Computed values

Calculations on FeF2 (space group P42/mnm) (+1% uniaxial strain along [110]) with PBEsol (remark: not the ground state) yield a lattice constant a of 5.025 Å, a lattice constant c of 2.796 Å, a density of 4.415 g/cm³, a mean distance to the nearest neighbour of 2.021 Å, a shortest distance from Fe to its first shell of neighbours of 2.013 Å and a longest distance from Fe to its first shell of neighbours of 2.079 Å. Measurements on unstrained FeF2 (rutile, P42/mnm) find a = 4.7, c = 3.31 Å and a density of 4.28 g/cm³.

Calculations on trigonal SnPBr (space group P3m1) with LDA yield a volume of 25.0 Å³ per atom.

Calculations on tetragonal Li2SrGa2 intermetallic (space group I4/mmm) (under biaxial strain of +1% in the (001) plane) with LDA yield a calculated band gap of 0.00 eV.

With PBE, we obtain for trigonal HfW3Mo2N6 (hafnium tungsten molybdenum nitride) (space group P-3m1) a density of states within about 0.4 eV of the Fermi level of 0.391 states/eV per atom.

Calculations on rhombohedral BaPb2C2O6F2 (space group R-3m) with rev-vdW-DF2 yield a volume of 13.9 Å³ per atom. In experiments on BaPb2C2O6F2 (R-3m), the volume is 14.03 Å³/atom (293 K, diffraction).

Calculations on cubic NaLaTi2O6 (sodium lanthanum titanium oxide) (space group Fm-3m) with MACE-MPA-0 (machine-learned potential) yield a bulk modulus of 190 GPa.

With rigid-ion Morse (force field), we obtain for trigonal ordered Mg0.5Zn0.5O (space group P3m1) (+0.8% axial strain in the [0001] direction) a volume of 11.9 Å³ per atom.

With r2SCAN, we obtain for trigonal AuInTe2 (gold indium telluride) (space group P3m1) a density of states within about 0.2 eV of the Fermi level of 0.199 states/eV per atom.

Calculations on CoCu3 (space group Fm-3m) with PBE yield a volume of 11.8 Å³ per atom.

Calculations on monoclinic ordered Sn0.5Ge2.5N4 (space group Pm) with PBEsol (remark: doubtful) yield a hole mass (harmonic mean over directions) of 4.591 m_e.

Calculations on monoclinic Mg2SnGeO6 (space group Cm) (under biaxial strain of -1% in the (100) plane) with PBEsol yield a lattice constant a of 12.91 Å, a lattice constant b of 3.117 Å, a lattice constant c of 5.935 Å, a density of 4.763 g/cm³, a mean distance to the nearest neighbour of 1.867 Å and a shortest distance from Ge to its first shell of neighbours of 1.714 Å.

Calculations on tetragonal MnGe4Se2Te3 (space group I4mm) with PBE (remark: doubtful) yield a density of states within about 0.2 eV of the Fermi level of 0.077 states/eV per atom and a spin polarisation near the Fermi level of 27.63 %.

Calculations on shandite Ni3Sn2S2 (P = 15 GPa) with LAK yield a calculated band gap of 0.00 eV. As measured, Ni3Sn2S2 (R-3m) at ambient pressure has a band gap of 0 eV (metallic, no gap).

With PBE+D3(BJ), we obtain for Al4P3As (space group Amm2) a longitudinal speed of sound in a polycrystal of 7.305 km/s, a transverse speed of sound in a polycrystal of 4.131 km/s and an elastic Debye temperature of 496.6 K.

With RPBE, we obtain for SiO2 (space group Pna21) (-0.8% uniaxial strain along [001]) a calculated smallest direct gap of 5.968 eV. Experiment gives unstrained SiO2 (P42/mnm) an optical gap of 8.75 eV (single crystal, 290 K, optical absorption threshold).

With SevenNet-0+D3(BJ) (machine-learned potential), we obtain for monoclinic ordered InP0.625As0.375 (space group Pm) a volume of 26.4 Å³ per atom.

Calculations on cubic Cu (space group Fm-3m) with PW91 yield a volume of 11.8 Å³ per atom. In the lab, Cu (Fm-3m) shows a volume of 11.50 Å³/atom (diffraction).

Calculations on orthorhombic Bi2Se3 (bismuth selenide) (space group Pnma) (under biaxial strain of -3% in the (010) plane) with GFN1-xTB (tight binding) yield a volume of 24.5 Å³ per atom. Experimentally, unstrained Bi2Se3 (Pnma) has a volume of 28.11 Å³/atom (diffraction).

Calculations on monoclinic Li2TlVO4 (lithium thallium vanadium oxide) (space group P2/c) with r2SCAN yield a magnetic moment of 0.00 μB per atom.

Calculations on orthorhombic AlB5P6 (space group Amm2) with LDA (remark: doubtful: it includes the strain energy of another functional's geometry) yield a formation energy of 0.14 eV per atom.

Calculations on trigonal AlTaC2 (aluminum tantalum carbide) (space group P3m1) with PET-OMat-S (machine-learned potential) yield a formation energy of 0.05 eV per atom.

Calculations on FePtNi2 (space group R-3m) with SevenNet-l3i5 (machine-learned potential) yield a shear modulus (Hill average) of 74.10 GPa, a Young's modulus (Hill average) of 196.2 GPa, an elastic constant C11 of 302.3 GPa, an elastic constant C12 of 156.2 GPa, an elastic constant C13 of 107.2 GPa and an elastic constant C33 of 325.7 GPa.

With MACE-MPA-0 (machine-learned potential), we obtain for MgCdZn2O4 (space group Pm) a volume of 17.4 Å³ per atom.

With PBE, we obtain for hexagonal TiSiC2 (space group P63mc) (P = 12 GPa) a change in volume of -5.904 %.

With PBEsol, we obtain for Pb2TiSnO6 (space group P4mm) a volume of 13.0 Å³ per atom.

Calculations on trigonal ordered InSe0.5S0.5 (space group P-3m1) (under biaxial strain of +1% in the (0001) plane) with PBE+D3(BJ) yield a hole mass (harmonic mean over directions) of 0.147 m_e, an energy relative to the unstrained cell of 1.049 meV/atom and a mean in-plane stress, positive in tension of 0.792 GPa.

Calculations on trigonal Cd2ZnTe3 (cadmium zinc telluride) (space group P3m1) with MACE-MPA-0 (machine-learned potential) yield a bulk modulus of 37 GPa.

Calculations on rhombohedral GeSi2N4 (space group R3m) (under biaxial strain of +3.6% in the (11-20) plane) with LDA yield a calculated smallest direct gap of 2.123 eV.

Calculations on tetragonal Ti2CoCu intermetallic (space group P4/mmm) (under biaxial strain of +1% in the (100) plane) with SevenNet-0 (machine-learned potential) yield a volume of 13.7 Å³ per atom.

Calculations on tetragonal B2S2Te (space group I41md) (P = 1.5 GPa) with PBE yield a change in volume of -2.114 %.

Calculations on MgCd5Se6 (space group P3m1) with HSE06@PBE yield a calculated band gap of 1.65 eV.

With HSE06@PBE, we obtain for hexagonal KAs4O6I (space group P6/mmm) a calculated band gap of 3.40 eV.